Simulation summary

According to r²SCAN, the (2 0 -3) surface of Ni2Ti2Hf [C2/m, No. 12] (spin polarisation off) has a surface energy γ of 2.07 J/m².
According to r2SCAN+U+rVV10, Co4(TeO6)(TeO3) [P-3] has a bulk modulus B0 of 75 GPa.
At the r²SCAN level, Ga3Al5O12 [R3c] shows a bulk modulus B0 of 248 GPa.
According to r²SCAN, a neutral O vacancy defect (Vac_O) in TiSr2GeO6 [Fm-3m, No. 225] (O-rich regime) has a formation energy of 5.08 eV.
At the r²SCAN level, Sc3CO2 [P-3m1, No. 164] shows a calculated density of 4.23 g/cm3, a formation energy with respect to competing phases of 77 meV/atom, a cohesive energy of 6.71 eV atom⁻¹ and an electronic density of states at the Fermi level N(EF) of 0.25 per eV per atom.
At the r²SCAN level, Nb5Ga2N4 [P-6m2, No. 187] shows a mean atomic volume of 12.6 Å3/atom.
According to HSE, InSc2Au2AgO6 [C2/m, No. 12] has a theoretical VBM–CBM gap of 2.72 eV.
At the r2SCAN, with faces that a learned potential relaxed and DFT didn't level, erbium monosilicide (ErSi) [Cmcm, No. 63] shows a 5 nm particle formation energy from slabs optimized with a machine learning potential rather than DFT of -0.657 eV atom⁻¹.
At the r2SCAN+rVV10 level, the (0001) surface of Zr8Na2N9 [R-3m, No. 166] shows a surface energy γ of 0.53 J/m².
According to r²SCAN, In7Ag24Si [Pm-3m, No. 221] has a mean atomic volume of 18.2 Å3/atom.
According to HSE, Sc2Ba3O5F2 [I4/mmm, No. 139] has a total magnetic moment per atom of 0.00 Bohr magnetons per atom.
At the r2SCAN+rVV10 level, the (0 0 1) surface of GaBiF8 [P-1, No. 2] shows a semilocal ionization energy of 11.07 eV and an electron affinity (semilocal DFT) of 7.52 eV.
At the r²SCAN level, LiSrAlN2 [P21/c] shows a r2SCAN electronic dielectric constant of 4.98.
According to r2SCAN+rVV10, Bi3Lu5S12 [Pm, No. 6] has a formation energy from the elements of -1.62 eV atom⁻¹.
According to r2SCAN+rVV10, Ga6Te5Se [P-62m, No. 189] has a mean atomic volume of 29.3 Å3/atom.
At the G0W0@r2SCAN level, lithium aluminum oxide (LiAlO2) [Fd-3m, No. 227] shows a theoretical direct bandgap Eg,dir (G0W0 with SOC) of 10.00 eV and a theoretical direct QP gap minus fundamental QP gap (G_0W_0, SOC included) of 0.02 eV.
According to r²SCAN, Hf3UC4 [Pm-3m, No. 221] has a calculated density of 12.87 g/cm3, a formation energy with respect to competing phases of 63 meV/atom, a cohesive energy of 7.69 eV atom⁻¹ and an electronic density of states at the Fermi level N(EF) of 0.65 per eV per atom.
At the HSE level, Tl2WO6 [Pbcn] shows a theoretical smallest direct band-gap energy Eg,dir of 1.65 eV.
According to r²SCAN, BaSc35As25S10 [Pmmm] has a calculated density of 4.50 g/cm3, a formation energy with respect to competing phases of 32 meV/atom, a cohesive energy of 5.17 eV atom⁻¹ and an electronic density of states at the Fermi level N(EF) of 0.26 per eV per atom.
At the r²SCAN level, In8Ir2La9 [Cmmm, No. 65] shows a mean atomic volume of 29.6 Å3/atom.
According to r²SCAN, Pt [Pm-3n] has a mean atomic volume of 15.8 Å3/atom. In experiments on Pt (Fm-3m), the volume is 15.09 Å³/atom (diffraction).
According to r2SCAN+rVV10, Bi2NaKSe4 [P2/m, No. 10] has a total magnetic moment per atom of 0.00 Bohr magnetons per atom.
According to r2SCANh, Cu24BiAs7S32 [Cm, No. 8] has a calculated density of 4.65 g/cm3 and a formation energy with respect to competing phases of 14 meV/atom.
According to r²SCAN, MnBi3Ge2O11 [Pnnn, No. 48] has a mean atomic volume of 11.2 Å3/atom.